DFT results

## silver gallium disulfide (AgGaS2) (Amm2)
PBEsol results
ρ: 4.641 g/cm3
mean distance to the closest neighbouring atom: 2.342 Å
length of lattice vector a: 7.905 Å
length of lattice vector b: 7.801 Å
c-axis lattice parameter: 11.22 Å
observed: AgGaS2 (chalcopyrite, I-42d): density 4.72 g/cm³ (X-ray)

## MnRh (Pm-3m), +2% biaxial strain in the (001) plane
PBE results
net magnetization: 2.0 μB per atom

## Al1 Cu1 (P-6m2)
SevenNet-l3i5 (machine-learned potential) results
remark: without LO-TO splitting
ω_max(Γ): 299 cm⁻¹

## MnP-type palladium monogermanide, uniaxial strain ε = -2.25% along [001]
PET-OMAD-S (machine-learned potential) results
mean atomic volume: 16 Å3/atom
observed: unstrained PdGe (Pnma): volume 15.75 Å³/atom (diffraction)

## Hf3Si3N8 (C2)
SevenNet-0 (machine-learned potential) results
remark: without LO-TO splitting
ω_max(Γ): 905 cm⁻¹

## wurtzite indium monoarsenide (P63mc), ε_biax = -3% in the (0001) plane
PET-OMAD-S (machine-learned potential) results
ΔE vs. the undeformed cell: 18.40 meV per atom
mean biaxial stress (tension positive): -3.660 GPa

## Ga1 N2 Sc1 (P3m1)
PBEsol results
mean atomic volume: 13 Å3/atom

## S1 Te1 Zn2 (R3m)
PBE+D3 results
calculated smallest direct gap: 0.361 eV